First-principles data

GGA-PBEsol predicts that LiNbOsSn (F-43m, #216) has an elastic modulus C44 of 105.5 GPa, a Poisson's ratio (Voigt–Reuss–Hill average) of 0.306, a longitudinal sound velocity vl (polycrystalline) of 5.150 km s⁻¹, a transverse wave speed cT in a polycrystalline solid of 2.722 km s⁻¹ and a Debye temperature (elastic) of 362.8 K.
WC predicts that ordered Zr0.5Ti0.5B2 (P6/mmm, #191) (SL with (m, n) = (1, 1)) has a near-Fermi-level density of states (DOS, window half-width ≈ 0.4 eV) of 0.129 states/eV per atom.
r²SCAN gives PtPd2 (P-3m1, #164) (biaxially strained by +3% in the (0001) plane) a V/N of 15.4 A^3/atom.
r²SCAN predicts that MgCd2PClI2 (Pm, #6) has a lowest zone-center optical phonon frequency (negative if imaginary) of 27.97 1/cm, a direction-averaged optical dielectric constant of 4.413 and an orientationally averaged refractive index in the long-wavelength limit of 2.101.
PET-OMAD-S (machine-learned potential) gives IrCuAl2 (Cmme, #67) a V/N of 13.2 A^3/atom.
GGA-PBEsol gives Cd4SSe2Te (Pmm2, #25) a lowest zone-center optical phonon frequency (negative if imaginary) of 31.51 1/cm, a mean phonon thermal conductivity κph at a temperature of 300 K of 4.239 W/(m·K) and a directionally averaged lattice thermal conductivity at 300 K without isotope scattering of 4.295 W/(m·K).
GGA-PBEsol predicts that Ta2Nb2Co (I4/mmm, #139) (remark: doubtful: it relaxed to a cell whose proportions differ from the given one's by over 8%) has a near-Fermi-level density of states (DOS, window half-width ≈ 0.4 eV) of 0.888 states/eV per atom and a maximum phonon frequency at Γ (simulation cell) of 252.2 1/cm.
GGA-PBEsol gives Cs4Na2Li2TeSe3 (Fmm2, #42) a B0 of 19 GPa.
SevenNet-l3i5 (machine-learned potential) predicts that K2N3I (P4/mbm, #127) has a lowest zone-center optical phonon frequency (negative if imaginary) of 37.21 1/cm.
rSCAN predicts that CdZn3Te3Se (Pmm2, #25) (remark: doubtful: it includes the strain energy of another functional's geometry) has a CdZn3Se4–CdZn3Te4 mixing energy (Pmm2 endmembers as reference) of 20.40 meV/atom.
SG4 predicts that Ti3Mo3C4N2 (P4mm, #99) has a near-Fermi-level density of states (DOS, window half-width ≈ 0.4 eV) of 0.468 states/eV per atom.
BLYP gives TaNi2Si2 (I4/mmm, #139) a V/N of 13.6 A^3/atom.
GGA-PBEsol predicts that Sr2Ga2Al2TeS7 (Cm, #8) has a modulus of rigidity (Hill average) of 20.59 GPa, a Hill Young's modulus EH of 51.86 GPa, a maximum phonon frequency at Γ (simulation cell) of 457.4 1/cm, a SrGaAlTe4–SrGaAlS4 mixing energy (P4/nbm endmembers as reference) of 20.17 meV/atom, a Poisson's ratio (Voigt–Reuss–Hill average) of 0.259 and a longitudinal sound velocity vl (polycrystalline) of 4.211 km s⁻¹.
PBEsol+D3(BJ) gives ordered Sn1.5Si1.5Pb (P3m1, #156) (under biaxial strain of +1% in the (10-10) plane, other dimensions fixed) a strain energy Es of 2.258 meV/atom and a mean in-plane stress σ∥ (positive = tensile) of 1.188 GPa.
GGA-PBEsol predicts that BaSrC2O6 (Pm) has a V/N of 14.3 A^3/atom.
AM05 predicts that ordered Mg0.75Zn0.25Se (P4/mmm, #123) has an E_f of -1.04 eV atom⁻¹.
r²SCAN gives ordered Sn0.125Si0.875 (Cm, #8) a cell length a of 13.09 Å, a b of 3.941 Å, a cell parameter along the c axis of 6.845 Å, a volumetric mass density of 3.011 g/cc, a mean nearest-neighbour distance of 2.375 Å and a cell angle beta (conventional cell) of 99.90 deg.
PET-OMat-S+D3(BJ) (machine-learned potential) gives SrCdAsI (R-3m, #166) a B0 of 24 GPa.
r²SCAN predicts that ordered BaMg1.5Zn0.5 (R-3m, #166) has a V/N of 31.7 A^3/atom.
HSE06 predicts that Sr2AlTaO6 (I4/m) has a V/N of 11.8 A^3/atom.
r²SCAN predicts that NaPbSb (P63mc, #186) (remark: without LO-TO splitting) has a highest optical phonon frequency at Γ of 151 1/cm.
r²SCAN gives zinc selenide (P3m1, #156) a static εr of 9.4. In the lab, ZnSe (F-43m) shows a static permittivity of 9.
LDA gives Zr2Ga (I4/mcm, #140) an E_f of -0.53 eV atom⁻¹. Experimentally, it has a formation enthalpy of -160 kJ/mol (give or take 0.022, by direct synthesis calorimetry).
GGA-PBEsol predicts that Na2HfCl2Br4 (C2/m, #12) has a lowest zone-center optical phonon frequency (negative if imaginary) of 30.52 1/cm, a direction-averaged optical dielectric constant of 3.270 and an orientationally averaged refractive index in the long-wavelength limit of 1.808.
HSE06+BSE predicts that CdN6 (C2, #5) has a lowest direct exciton binding energy of 1.224 eV and a lowest bright exciton energy of 2.935 eV.
HISS gives ordered Hg0.75Zn0.25Te (Amm2, #38) (at 2 GPa) a calculated bandgap energy of 0.84 eV.
r2SCAN+D3(BJ) predicts that K2CdSnS3Se (Cm, #8) (remark: doubtful: it includes the strain energy of another functional's geometry) has an E_f of -1.01 eV atom⁻¹.
HSE06 gives RbNaCdO2 (C2/m, #12) a calculated smallest direct gap of 2.508 eV.
TM gives ZrAgCd2 (P4/mmm, #123) a V/N of 20.0 A^3/atom.
HSE06 predicts that SrZnCdGeSi (C2, #5) has a calculated bandgap energy of 0.00 eV.
HSE06 predicts that Cu3Ga (Fm-3m, #225) has a lowest zone-center optical phonon frequency (negative if imaginary) of 146.9 1/cm.
GGA-PBEsol gives MoNb2TaC4 (Pmm2, #25) a B0 of 335 GPa.